DFT results

Ag2PdCr2S6 (C2/m), at 600 K by r²SCAN → lattice thermal conductivity 2.5 W/(m·K), lattice thermal conductivity without isotope scattering 2.5 W/(m·K), lattice thermal conductivity including grain-boundary scattering (100 nm grains) 2.2 W/(m·K), lattice thermal diffusivity αL 1.3 mm²/s, constant-volume heat capacity 1.97 MJ/(m³ K), heat-capacity-weighted mean anharmonic linewidth relative to frequency (%) 6.4
W2CoB2 (Immm, #71) by PBEsol + SOC → ρ(300 K) 20.0 uOhm cm
CaCr2F10 (C2, #5) by r2SCAN+U → first-neighbor distance r(Cr–F) 1.73 angstrom, first-neighbor distance r(Ca–F) 2.23 angstrom
BaTiO3 (C2221) by r²SCAN (remark: has imaginary modes; without LO-TO splitting) → highest Γ-point phonon frequency 790 cm^-1 [experiment: BaTiO3 (P4mm): highest zone-centre phonon 515 cm⁻¹ (single crystal, Raman)]
Ba2La2CoTe2O12 (R-3, #148) by r2SCAN+U → mean onsite force constant of the barium atoms 100 N/m, mean onsite force constant of the lanthanum atoms 176 N/m, mean onsite force constant of the cobalt atoms 155 N/m, mean onsite force constant of the tellurium atoms 739 N/m, mean onsite force constant of the oxygen atoms 191 N/m
NaBeAs (P63/mmc, #194), electron carriers by HSE06 + SOC → (S²σ/τ)_max at T = 300 K 25 ×10¹⁰ W/(m K² s), (S²σ/τ)_max at T = 600 K 79 ×10¹⁰ W/(m K² s), (S²σ/τ)_max at T = 900 K 130 ×10¹⁰ W/(m K² s)
Dy6FeSb2 (P-62m, #189) by r2SCAN+rVV10 → pressure coefficient dω/dp of the highest optical phonon 2.4 cm-1/GPa, mode Grüneisen parameter of the highest-frequency phonon 0.74, minimum phonon Gruneisen parameter with a low-frequency cutoff of 50 cm-1 0.5, volumetric elastic modulus 65 GPa
La3FeO6 (Cmc21, #36) by r2SCAN+U and HSE06 → frequency ω of the strongest infrared-active mode 281 cm^-1, highest infrared intensity among the vibrational modes 941 km/mol, total IR intensity 8458 km/mol, wavenumber of the highest-lying longitudinal polar phonon 644 cm^-1
L12 TiIr3 by PBEsol + SOC → λep 0.38, partial λ of the lowest three phonon branches relative to λ_tot 25 %, superconducting transition temperature 0.20 K, Tc (anisotropic) 0.25 K, critical temperature Tc estimated with McMillan's equation 0.23 K, Allen-Dynes superconducting critical temperature 0.23 K
FeON (I4/mmm, #139), 300 K by r²SCAN → phonon thermal conductivity in the a direction inside one 100 nm grain 7.9 W/(m·K), b-axis lattice thermal conductivity of a single 100 nm grain 7.9 W/(m·K), intragrain lattice thermal conductivity along c for a grain size of 100 nm 5.0 W/(m·K)
C6H8AgN3O2 (P21, #4), holes in the valence band by r2SCAN + SOC → thermopower at 300 K for a doping level of 1e+18 cm⁻³ 704 μV K⁻¹, thermopower at 300 K for a doping level of 1e+19 cm⁻³ 505 μV K⁻¹, thermopower at 300 K for a doping level of 1e+20 cm⁻³ 308 μV K⁻¹, thermopower at 300 K for a doping level of 1e+21 cm⁻³ 116 μV K⁻¹
C14H12Co3N2O12 (P-1, #2), 300 K by r2SCAN+rVV10 → Λ_median of heat-carrying phonons 22 nm, median heat-carrier speed 3.0 km/s, τ_median of heat-conducting phonons 7.6 ps